PBE gives the (110) surface plane of indium antimonide-I (film 9.4 angstroms in thickness) an ionization potential (IP) of 4.57 eV. When it is measured, the ionisation energy is 4.77 eV (single crystal, (110) face, photoelectric threshold). r2SCAN predicts that the neutral point defect V_Hf in TiP-type hafnium phosphide (simulation box of 32 atoms) has an average DOS within approximately ±0.4 eV of the Fermi level of 0.309 states/eV per atom. LDA predicts that the neutral point defect Pb_Se (next to 6 Sn) in Sn3PbSe4 (space group Pm-3m, no. 221) (32-site supercell, all Δμ = 0 relative to the elemental phases) (remark: doubtful: it includes the strain energy of another functional's geometry) has an energy of formation of 1.76 eV. PBE+D3(BJ) predicts that the neutral point defect V_Te (site 1 of 3) in arsenic telluride (As2Te3) (space group C2/m, no. 12) (supercell size: 30 atoms, chemical potential limit: Te-rich) (remark: doubtful) has an energy of formation of 1.69 eV. optB88-vdW predicts that the (11-20) surface plane of molybdenum phosphide (MoP) (space group P-6m2, no. 187) (film 6.5 angstroms in thickness) has an average DOS within approximately ±0.2 eV of the Fermi level of 0.785 states/eV per atom. PBE+D3(BJ) gives In3AlGa2Sb6 (space group C2) (remark: doubtful: it includes the strain energy of another functional's geometry) a formation energy of -0.07 eV per atom. HSE06@PBE gives an isolated sheet of Sb2SeTe2 (space group R3m, no. 160) (2-layer) a calculated bandgap energy of 0.60 eV. When bulk Sb2SeTe2 (alloy, R-3m) is measured, the band gap is 0.24 eV (300 K, infrared transmission). HSE06@PBE gives silica (SiO2) (space group I-4m2, no. 119) a calculated widest band gap in the vicinity of the Fermi level of 7.464 eV and a calculated electronic gap between occupied and empty levels of 7.464 eV. In experiments on SiO2 (phase not stated), the band gap is 9.0 eV (300 K). rev-vdW-DF2 gives Ta12S12AsSe11 (space group P31m) (remark: doubtful) an average DOS within approximately ±0.4 eV of the Fermi level of 0.660 states/eV per atom. MACE-MPA-0+D3(BJ) (machine-learned potential) gives Al2AsPO8 (space group I-4, no. 82) an elastic modulus C44 of 17.20 GPa, an ω_max(Γ) of the simulation cell of 1127 cm⁻¹, an enthalpy of mixing ΔH_mix from the I-4 end members AlAsO4 and AlPO4 of -0.462 meV/atom, a νH of 0.121, a longitudinal sound velocity vl (polycrystalline) of 4.265 km/s and an isotropic aggregate VS of 2.800 km/s. LAK predicts that an isolated sheet of TiSn4S10 (space group C2/m, no. 12) (2-layer) has an ionization potential (IP) of 6.96 eV. PBE gives HfTiN2 (space group P4/mmm, no. 123) an average DOS within approximately ±0.4 eV of the Fermi level of 0.405 states/eV per atom. PBEsol gives vanadium at the Ge position in zinc germanium nitride (ZnGeN2) (space group R3m, no. 160) (site fraction 1/7) a unit-cell parameter a of 3.192 Å, a length of lattice vector c of 15.65 Å, a ⟨dNN⟩ (dopant site, 4-fold coordination) of 1.919 Å and a ΔV_atom/V_atom of -0.133 %. HSE06 gives an isolated sheet of ScSbSeTe2 (remark: doubtful: the step to a band edge, which was taken from another method's bands, may not hold here) a calculated bandgap energy of 1.24 eV. PBEsol predicts that a neutral Ti vacancy in TiSb2 (space group I4/mcm) (24-atom cell, Ti-rich) has an energy of formation of 2.07 eV. HSE06@PBE predicts that BaPbHf2O6 (space group Amm2, no. 38) has a calculated bandgap energy of 5.05 eV. vdW-DF2 predicts that the neutral point defect B_i in TaNbN2 (space group P-6m2, no. 187) (36-site supercell, all Δμ = 0 relative to the elemental phases) (remark: doubtful: it includes the strain energy of another functional's geometry) has an energy of formation of 6.55 eV. r2SCAN predicts that the neutral point defect V_Hf in Hf2GaSb3 (space group P-4m2, no. 115) (24-site supercell, all Δμ = 0 relative to the elemental phases) has an energy of formation of 3.26 eV. PET-OMat-S (machine-learned potential) gives Fe2SnGe (space group P-6m2) a B0 of 98 GPa. revPBE gives the (10-10) surface plane of CoZn (space group P6/mmm, no. 191) (film 11.3 angstroms in thickness) an average DOS within approximately ±0.2 eV of the Fermi level of 0.811 states/eV per atom, a spin polarization near the Fermi level of -63.61 % and a max. atomic spin moment ms of 1.483 Bohr magnetons. AM05 gives a neutral Zr vacancy in C15 ZrV2 (space group Fd-3m) (24-atom cell) an average DOS within approximately ±0.4 eV of the Fermi level of 1.477 states/eV per atom. r²SCAN+rVV10 predicts that Ca2TiSnO6 (space group R3, no. 146) has a formation energy of -3.02 eV per atom. r2SCAN gives the (010) surface plane of Ta2MoCN2 (space group Amm2, no. 38) (film 18.2 angstroms in thickness) an average DOS within approximately ±0.2 eV of the Fermi level of 0.318 states/eV per atom. PBE gives the (110) surface of IrWO5 (space group Amm2) (6.8 Å film) a calculated bandgap energy of 0.00 eV. PBEsol predicts that the point defect Pb_Pt in PtPd2 (space group P-3m1, no. 164) (11.1% Pb doping) has a unit-cell parameter a of 2.768 Å, a length of lattice vector c of 6.753 Å, a ⟨dNN⟩ (dopant site, 12-fold coordination) of 2.798 Å and a ΔV_atom/V_atom of 1.843 %. r²SCAN+rVV10 gives an isolated sheet of GeBi2Te4 (space group R-3m, no. 166) (2-layer) a calculated Eg (direct) of 0.951 eV. Experiment gives bulk GeBi2Te4 (trigonal, R-3m) a band gap of 0.19 eV. PBE gives calcium magnesium nitride (CaMg2N2) (space group P-3m1, no. 164) a cell volume per atom of 13.4 Å^3/atom. LDA gives the (100) surface plane of Cu2Sb-type manganese aluminum germanide (film 9.6 angstroms in thickness) an average DOS within approximately ±0.2 eV of the Fermi level of 0.550 states/eV per atom, a spin polarization near the Fermi level of -15.48 % and a max. atomic spin moment ms of 3.033 Bohr magnetons. optB88-vdW gives the (010) surface plane of Pt2GeSi (space group P21/m, no. 11) (film 7.3 angstroms in thickness) a calculated bandgap energy of 0.00 eV. LDA gives a neutral Co vacancy (site 2 of 2) in Co3NiSi8 (space group I4/mmm) (24-atom cell) an average DOS within approximately ±0.4 eV of the Fermi level of 0.258 states/eV per atom. PBE gives the neutral point defect V_P in boron subphosphide (B6P) (space group R-3m, no. 166) (simulation box of 28 atoms) a net magnetic moment of the simulation cell (spin only) of 0.996 Bohr magnetons and a max. atomic spin moment ms of 0.291 Bohr magnetons. HSE06@PBE gives SnGeO4 (space group P21/c) a calculated bandgap energy of 2.53 eV.